r²SCAN run on monoclinic BaCoO₂ (space group No. 5) finished: D_calc = 5.73 g/cm3, ΔE vs. competing phases = 21 meV atom⁻¹, energy of cohesion = 5.11 eV per atom
PBEsol run on SrCaFe3RuSi4 (space group P4/nmm), (001) surface, no spin finished: surface formation energy = 1.21 J/m²
r²SCAN run on cubic LiTiPtAl (space group No. 216) finished: D_calc = 8.07 g/cm3, ΔE vs. competing phases = -141 meV atom⁻¹, energy of cohesion = 4.80 eV per atom
LDA run on Y2Mn3Ni (space group R-3m) finished: modulus of rigidity (G) = 48 GPa, elastic modulus = 131 GPa
GW (G0W0 from r2SCAN) run on monoclinic AgIrS₂ (space group No. 11) finished: computed E_gap = 1.54 eV
r²SCAN run on cubic Ni₄BeSi₇ (space group No. 215) finished: occupied Ni d-band center = -3.52 eV
PBEsol run on tetragonal La₃Mn₂N₆ (space group No. 139) finished: D_calc = 7.09 g/cm3, ΔE vs. competing phases = 36 meV atom⁻¹, density of states at the Fermi energy = 0.43 per eV per atom
r²SCAN run on SrI2 (space group P42/mnm) finished: average volume per atom = 49.2 Å³ per atom [experiment: SrI2 (Pbca): volume 41.18 Å³/atom (diffraction)]
r2SCAN+rVV10 run on orthorhombic RbBi₃S₅ (space group No. 62) finished: net magnetic moment μ = 0.00 μB/atom
HSE06 run on monoclinic CaV₂O₆ (calcium metavanadate) (space group No. 12) finished: computed E_gap = 4.00 eV
PBEsol run on orthorhombic MnNi₄Al₆ (space group No. 71) finished: bulk modulus B0 = 151 GPa
r2SCAN+U run on monoclinic LiCrB₂O₄F₂ (space group No. 15) finished: average volume per atom = 8.6 Å³ per atom
r²SCAN run on monoclinic Li₆LaAs₃ (space group No. 13) finished: D_calc = 3.71 g/cm3, energy of cohesion = 3.18 eV per atom
r²SCAN run on rhombohedral Ga₆AlAs₇ (space group No. 160) finished: bulk modulus B0 = 73 GPa
r²SCAN run on Mg3MoN4 (space group Pmn21) finished: modulus of rigidity (G) = 60 GPa, elastic modulus = 155 GPa
r2SCAN+U run on monoclinic CuMo₂F₈ (space group No. 10) finished: heat of formation = -2.46 eV per atom